DFT results

Crystal & Space group & Case & Functional & Remark & Volume [Å³ per atom] & experiment \\
\hline
InFeO3 & Pm-3m & - & r²SCAN & - & 10.8 & InFeO3 (P63/mmc): volume = 11.67 Å³/atom (296 K, diffraction) \\
Sr$_{2}$TiRuO$_{6}$ & P4/mbm & - & MACE-MPA-0 (machine-learned potential) & - & 12.4 & - \\
Zn$_{2}$SeTe & P2 & - & Stillinger-Weber (force field) & doubtful: it relaxed to a cell whose proportions differ from the given one's by over 8% & 24.3 & - \\
SrMgS$_{2}$ & P4/mmm & - & AM05 & - & 22.9 & - \\
2H-barium manganite & P6$_{3}$/mmc & (0001) biaxial strain, ε = -0.75% & MACE-MPA-0 (machine-learned potential) & - & 14.3 & unstrained BaMnO3 (P63/mmc): volume = 13.54 Å³/atom (diffraction) \\
InGaPSb & Pmm2 & (100) biaxial strain, ε = +1.2% & r²SCAN & - & 27.6 & - \\
Na$_{2}$TaNbO$_{6}$ & R3 & ε_[0001] = +0.75%, uniaxial & SevenNet-l3i5 (machine-learned potential) & - & 12.5 & - \\
Zn$_{5}$S$_{4}$Se & R3m & ε_[0001] = +1%, uniaxial & PET-OMat-S (machine-learned potential) & - & 21.0 & - \\
Al$_{2}$BiLa$_{3}$O$_{9}$ & P4/mmm & - & GGA-PBEsol & - & 12.8 & - \\
Na$_{2}$LiGa$_{3}$S$_{3}$Se$_{3}$ & P31m & ordered, space group P31m, 33% unlike pairs & GGA-PBE & - & 20.0 & - \\
CuZn$_{3}$O$_{4}$ & C2/m & (001) biaxial strain, ε = -1.5% & PET-OMat-S (machine-learned potential) & - & 10.2 & - \\
tetragonal perovskite PTO & - & - & r²SCAN & - & 13.1 & volume = 12.66 Å³/atom (90 K, diffraction) \\
Cs2PtI6 & Fm-3m & +1.2% biaxial strain in the (001) plane & GGA-PBEsol & - & 40.4 & unstrained Cs2PtI6 (Fm-3m): volume = 40.73 Å³/atom (diffraction) \\
ScAlO3 & R32 & -1% biaxial strain in the (0001) plane & rigid-ion Morse (force field) & - & 10.0 & unstrained ScAlO3 (Pnma): volume = 9.30 Å³/atom (293 K, diffraction) \\
β-CoGa & - & (001) biaxial strain, ε = -1.5% & PET-MAD-S 1.6 (machine-learned potential) & - & 11.3 & unstrained CoGa (Pm-3m): volume = 11.98 Å³/atom (diffraction) \\
HfSSe & P3m1 & ε_[1$\bar{1}$00] = +1.5%, uniaxial & DFT-LDA & - & 22.1 & - \\